DFT results

## PbSbO$_{2}$I (I4mm)
PBEsol, harmonic results
minimum PBEsol ω$_{opt}$ at Γ (< 0 if imaginary): 62 cm^-1
ω$_{max}$(Γ) (PBEsol, no NAC): 387 cm^-1
minimum phonon wavenumber over wave vectors that double the unit cell (DFT-PBEsol, negative when imaginary): 30 cm^-1
largest imaginary phonon frequency from PBEsol (shown as negative, 0 if none): 0 cm^-1
PBEsol highest phonon frequency ω$_{max}$: 475 cm^-1
mean vibrational frequency calculated with the PBEsol functional: 184 cm^-1

## Tl2SiCl6 (P-3m1)
a fit to the RPA's screening (on r²SCAN's bands) results
range-separation parameter μ: 1.27 Å⁻¹

## Na2BeGeO4 (I-4)
r²SCANh results
magnetization M: 0.00 Bohr magnetons per atom

## FeNb$_{2}$S$_{4}$ (Pc)
r²SCAN+rVV10 results
ρ: 5.14 g/cm³
crystal binding energy relative to isolated atoms: 5.53 eV/atom

## palmierite-type barium orthovanadate
G0W0 from r²SCAN, before the exciton results
theoretical G0W0 band gap without excitonic effects: 6.15 eV

## Li$_{2}$B$_{2}$S$_{5}$ (Cmcm)
DFT-r2SCAN results
ε$_{∞}$ (r2SCAN): 3.83

## BaTiO$_{2}$F (P4/mmm)
DFT-PBE results
volume: 13.8 Å³ per atom

## Li2NbReAl2 (P4/nmm), no spin
DFT-r2SCAN results
volume: 17.0 Å³ per atom

## RbKSe (F$\bar{4}$3m)
r²SCAN+rVV10 results
ρ: 2.83 g/cm³
crystal binding energy relative to isolated atoms: 2.75 eV/atom

## FeOsO4 (P21212)
r²SCAN+U results
magnetization M: 0.00 Bohr magnetons per atom

## molybdenum mononitride (P6$_{3}$/mmc), spin-restricted
DFT-r2SCAN results
formation enthalpy: -0.50 eV/atom
observed: MoN (phase not stated): formation enthalpy = -70 kJ/mol

## CaFe$_{2}$S$_{4}$ (Cccm)
DFT-r2SCAN results
theoretical lowest direct bandgap: 1.50 eV

## KBa$_{2}$TaO$_{5}$ (P4/nmm)
DFT-r2SCAN results
magnetization M: 0.00 Bohr magnetons per atom

## Tl3CoF6 (R-3m)
r²SCAN+U results
volume: 18.9 Å³ per atom

## orthorhombic Ti$_{3}$Sn
DFT-r2SCAN results
theoretical VBM–CBM gap: 0.00 eV

## magnesium hafnate (R3c)
an optimally tuned hybrid with spin-orbit coupling results
theoretical VBM–CBM gap: 7.90 eV

## Li$_{4}$Ag$_{2}$Sb$_{4}$S$_{9}$ (C2/m)
DFT-r2SCAN results
ρ: 3.88 g/cm³
crystal binding energy relative to isolated atoms: 3.18 eV/atom

## ThCl$_{2}$F$_{2}$ (Cmcm)
r²SCAN+rVV10 results
theoretical VBM–CBM gap: 3.96 eV

## Ba$_{2}$MgF$_{6}$ (Fm$\bar{3}$m)
DD-r²SCANH with spin-orbit coupling results
theoretical VBM–CBM gap: 11.62 eV

## Ba2OS (R-3m)
r²SCAN+rVV10 results
ρ: 5.11 g/cm³
energy relative to competing phases: 85 meV atom⁻¹
crystal binding energy relative to isolated atoms: 5.15 eV/atom

## BeBCN$_{3}$ (P1)
derived from r²SCAN and from AFQMC on cohesion (with the RPA's size correction) results
cohesive energy per unit volume (AFQMC): 0.653 eV/Å³

## Mg$_{2}$P$_{3}$O$_{6}$F$_{7}$ (R32)
DFT-PBE results
magnetization M: 0.00 Bohr magnetons per atom

## CaMnF$_{4}$ (I4/mcm)
r²SCAN+U results
theoretical lowest direct bandgap: 4.61 eV

## NiNbO$_{4}$ (C2/m)
r²SCAN+U results
volume: 12.2 Å³ per atom

## Bi2TeSe2 (Pnma)
r²SCAN+rVV10 results
formation enthalpy: -0.35 eV/atom
observed: Bi2TeSe2 (R-3m): formation enthalpy = -128 kJ/mol

## BaCa(CO3)2 (R3m)
DFT-r2SCAN results
volume: 13.3 Å³ per atom
observed: BaCa(CO3)2 (P21): volume = 13.45 Å³/atom (diffraction)

## Lu$_{2}$YO$_{3}$F$_{3}$ (P$\bar{3}$m1)
DFT-r2SCAN results
theoretical VBM–CBM gap: 5.49 eV

## LuSi (Cmcm)
DFT-r2SCAN results
theoretical VBM–CBM gap: 0.00 eV
observed: band gap = 0 eV (metallic, no gap)

## Mn$_{2}$VF$_{6}$ (P$\bar{3}$1m)
DFT-r2SCAN results
formation enthalpy: -2.90 eV/atom

## barium titanium rhenium oxide (Ba2TiReO6) (P4/mmm)
r²SCAN+U results
volume: 12.9 Å³ per atom

## Li5Cu3S4 (P-43m)
DD-r²SCANH with spin-orbit coupling results
theoretical VBM–CBM gap: 3.29 eV

## Tl$_{2}$Ag$_{2}$ZrS$_{4}$ (C222)
DFT-HSE06 results
theoretical VBM–CBM gap: 2.23 eV